B2 MnPd (Pm-3m): theory against experiment

Lattice constant a. Calculations give 3.108 Å with r2SCAN, 3.05 Å with PBEsol and 3.107 Å with PBE. Experiment gives 3.15 Å (diffraction) and 3.16 Å (β, CsCl type, approximate).

Volume. Calculations give 14.99 Å³/atom with PW91, 15 Å³/atom with PBE, 15.3 Å³/atom with SevenNet-0 (machine-learned potential), 13.62 Å³/atom with LDA, 15.58 Å³/atom with RPBE, 15.21 Å³/atom with PET-OMat-S (machine-learned potential), 14.19 Å³/atom with PBEsol, 14.4 Å³/atom with WC and 15.01 Å³/atom with r2SCAN. Measurements give 15.63 Å³/atom (diffraction).